{"compound": "Sn₆NiPd", "space_group": "P-1, no. 2", "method": "GGA-PBEsol", "remark": "without LO-TO splitting", "highest optical phonon frequency at Γ [1/cm]": 238}
{"compound": "Bi₂ScO₄Cl", "space_group": "P4/mmm, no. 123", "method": "SevenNet-l3i5 (machine-learned potential)", "remark": "without LO-TO splitting", "highest optical phonon frequency at Γ [1/cm]": 541}
{"compound": "BiAlMg₂O₆", "space_group": "R3, no. 146", "method": "MACE-MPA-0 (machine-learned potential)", "remark": "without LO-TO splitting", "highest optical phonon frequency at Γ [1/cm]": 599}
{"compound": "Li2CdMg", "space_group": "F-43m", "method": "GGA-PBEsol", "remark": "without LO-TO splitting", "highest optical phonon frequency at Γ [1/cm]": 337}
{"compound": "PbZn5S6", "space_group": "P3m1", "method": "PET-OMat-S (machine-learned potential)", "remark": "without LO-TO splitting", "highest optical phonon frequency at Γ [1/cm]": 329}
{"compound": "Tl2HgSnS4", "space_group": "C2", "method": "MACE-MPA-0 (machine-learned potential)", "remark": "without LO-TO splitting", "highest optical phonon frequency at Γ [1/cm]": 330}
{"compound": "Pt₆Pd", "space_group": "C2/m, no. 12", "method": "EAM (force field)", "remark": "without LO-TO splitting", "highest optical phonon frequency at Γ [1/cm]": 183}
{"compound": "delafossite copper indium oxide", "method": "SevenNet-l3i5+D3(BJ) (machine-learned potential)", "remark": "without LO-TO splitting", "highest optical phonon frequency at Γ [1/cm]": 636, "expt.": "highest zone-centre phonon = 678 cm⁻¹ (3-layer polytype, powder, Raman)"}
{"compound": "Be3Zn3SeTe5", "space_group": "P3m1", "method": "MACE-MPA-0 (machine-learned potential)", "remark": "without LO-TO splitting", "highest optical phonon frequency at Γ [1/cm]": 497}
{"compound": "diniobium carbide", "space_group": "P-3m1, no. 164", "method": "AM05", "remark": "without LO-TO splitting", "highest optical phonon frequency at Γ [1/cm]": 646}
{"compound": "AgMo₄GeC₂", "space_group": "P-6m2, no. 187", "method": "GGA-PBEsol", "remark": "without LO-TO splitting", "highest optical phonon frequency at Γ [1/cm]": 633}
{"compound": "CH₂ClI", "space_group": "Pna2₁, no. 33", "method": "r2SCAN+D3(BJ)", "remark": "without LO-TO splitting", "highest optical phonon frequency at Γ [1/cm]": 3208}